triclinic GaPO₃S (P1), free carriers (electrons)
functional: HSE06 + spin-orbit coupling
absolute Seebeck coefficient S(T = 300 K) at doping level N = 1e+18 cm⁻³: -402 uV/K
absolute Seebeck coefficient S(T = 300 K) at doping level N = 1e+19 cm⁻³: -212 uV/K
absolute Seebeck coefficient S(T = 300 K) at doping level N = 1e+20 cm⁻³: -68 uV/K

monoclinic TiHfS₄ (C2/m), at a temperature of 300 K
functional: r²SCAN+rVV10
lattice thermal conductivity κ_L of an individual 100 nm crystallite along the a axis: 1.1 W/mK
κ_L ∥ b (within one 100 nm grain): 4.3 W/mK
intragrain lattice thermal conductivity along c for a grain size of 100 nm: 2.4 W/mK

rhombohedral Ta₂Ca₃Na₂O₉ (R32)
functional: DFT-r2SCAN
remark: signs depend on the cell's orientation
frequency-doubling coefficient d11: 2.15 pm/V

orthorhombic LaK₂Cl₅ (Pnma)
functional: r²SCAN and r²SCAN+rVV10
static relative permittivity: 6.9

orthorhombic Sr₃BaGe₂ (Pmc2₁)
functional: DFT-r2SCAN
elastic constant C11: 53.8 GPa
elastic constant C12: 21.6 GPa
elastic constant C13: 15.3 GPa
elastic constant C22: 51.1 GPa
elastic constant C23: 20.0 GPa
elastic constant C33: 44.2 GPa

orthorhombic AuTe₂I (Pmma)
functional: r²SCAN+rVV10
volume per atom: 31.0 Å³ per atom
experiment: volume = 30.24 Å³/atom (diffraction)

wurtzite CoO
functional: r²SCAN+U and HSE06
elastic constant C11: 193 GPa
elastic constant C12: 125 GPa
elastic constant C13: 114 GPa
elastic constant C33: 213 GPa
elastic constant C44: 29.9 GPa

monoclinic NiMgSi₂O₆ (C2/c)
functional: r²SCAN+U
specific heat at constant volume at 298 K: 0.690 J g⁻¹ K⁻¹